Calculated properties

We ran PBEsol on a (11-20) slab of Zn$_{3}$MgSSe$_{3}$ (No. 156) (4.0 Å film) and found that its electron affinity is 3.30 eV.
When a (0001) slab of Mg$_{3}$Bi$_{2}$ (magnesium bismuthide) (No. 167) (11.5 Å film) is calculated with r2SCAN, the electron affinity is 4.49 eV.
When a (100) slab of Sr$_{2}$Ca$_{2}$SbBiO (No. 107) (9.5 Å film) is calculated with vdW-DF3-opt2, the electron affinity is 2.94 eV.
When a (100) slab of Hg$_{3}$SSe$_{2}$ (No. 36) (19.2 Å film) is calculated with HSE06, the electron affinity is 5.04 eV.
We ran HSE06+D3(BJ) on an atomically thin sheet of UNa$_{2}$I$_{6}$ (No. 148) (1 layer) and found that its electron affinity is 4.65 eV.
We ran r2SCAN on a (010) slab of In$_{5}$N$_{2}$P$_{3}$ (No. 8) (7.8 Å film) and found that its electron affinity is 4.31 eV.
We ran HISS on a (001) slab of SnO$_{2}$ (tin dioxide) (No. 62) (11.3 Å film) and found that its electron affinity is 6.07 eV. In the lab, SnO2 (P42/mnm) shows an electron affinity of 4.8 eV.
When a thin film exposing the (11-20) face of NiF$_{3}$ (nickel trifluoride) (about 10 Å thick) is calculated with HSE03, the electron affinity is 8.88 eV.
We ran HSEsol on a sheet of MnAs2F12 (P-1) (2 layers) and found that its electron affinity is 5.02 eV.
When an atomically thin sheet of MgGeO$_{3}$ (magnesium metagermanate) (No. 11) (1 layer) is calculated with r²SCAN+rVV10, the electron affinity is 3.77 eV.
We ran HLE16 on a (11-20) slab of ordered In$_{0.5}$Al$_{0.5}$As (No. 156) (16.6 Å film) and found that its electron affinity is 4.83 eV.
We ran LDA on a (110) slab of AlGaNAs (No. 17) (10.7 Å film) and found that its electron affinity is 4.91 eV.
We ran HSE06 on the (010) surface of NiYb (Pnma) (5.8 Å film) and found that its electron affinity is 3.04 eV.
When a (101) slab of In$_{2}$BaTe$_{4}$ (No. 125) (13.6 Å film) is calculated with vdW-DF3-opt2, the electron affinity is 4.36 eV.
When the (100) surface of Cs2NiBr5 (I4mm) (15.0 Å film) is calculated with PBEsol, the electron affinity is 5.47 eV.
We ran vdW-DF on a (10-10) slab of IrNaRb$_{2}$Br$_{6}$ (No. 164) (12.7 Å film) and found that its electron affinity is 2.78 eV.
When the (110) surface of MoGeO4 (I41md) (6.8 Å film) is calculated with r2SCAN, the electron affinity is 4.87 eV.
When an atomically thin sheet of beta-indium monoselenide (2 layers) is calculated with LDA, the electron affinity is 4.73 eV. Experimentally, InSe (layered, R3m) has an electron affinity of 4.45 eV (few layers).
When a (100) slab of CuThPO (No. 129) (3.9 Å film) is calculated with r2SCAN, the electron affinity is 3.77 eV.
We ran rVV10 on an atomically thin sheet of TeO$_{3}$ (tellurium trioxide) (No. 12) (3 layers) and found that its electron affinity is 7.32 eV.
We ran HSE06 on a (010) slab of CsBC$_{2}$F$_{8}$ (No. 11) (7.5 Å film) and found that its electron affinity is 1.03 eV.
When a (100) slab of CuLi$_{5}$O$_{4}$ (No. 2) (13.2 Å film) is calculated with r²SCAN-L, the electron affinity is 3.17 eV.
When a sheet of ScPS4 is calculated with r²SCAN+rVV10, the electron affinity is 4.53 eV.
We ran optB88-vdW on a (001) slab of SnSr$_{2}$S$_{3}$ (No. 15) (11.9 Å film) and found that its electron affinity is 1.84 eV.
We ran MGGAC on a sheet of CoCl3 (P-31m) (4 layers) and found that its electron affinity is 5.54 eV.
We ran r²SCAN+D3(BJ) on the (100) surface of ScIn2AlN4 (I-4) (4.8 Å film) and found that its electron affinity is 3.62 eV.
When a neutral Te vacancy (VTe) in a sheet of SnTeS$_{4}$ (36-atom cell) is calculated with r2SCAN, the electron affinity is 6.23 eV.
We ran HSE06 on a (010) slab of SrH$_{2}$PbO$_{2}$Br$_{2}$ (No. 8) (10.1 Å film) and found that its electron affinity is 1.92 eV.
When the (100) surface of BaSr2CaSb2O (I4mm) (4.9 Å film) is calculated with r2SCAN, the electron affinity is 1.52 eV.
When a (100) slab of SrTe$_{3}$ (No. 113) (3.9 Å film) is calculated with HSE06, the electron affinity is 3.62 eV.
We ran PBEsol on the (11-20) surface of LiNbO3-type MgTiO3 (R3c) (5.1 Å film) and found that its electron affinity is 3.34 eV.
We ran HSE06 on a thin film exposing the (100) face of NiSiSe (about 8 Å thick) and found that its electron affinity is 4.61 eV.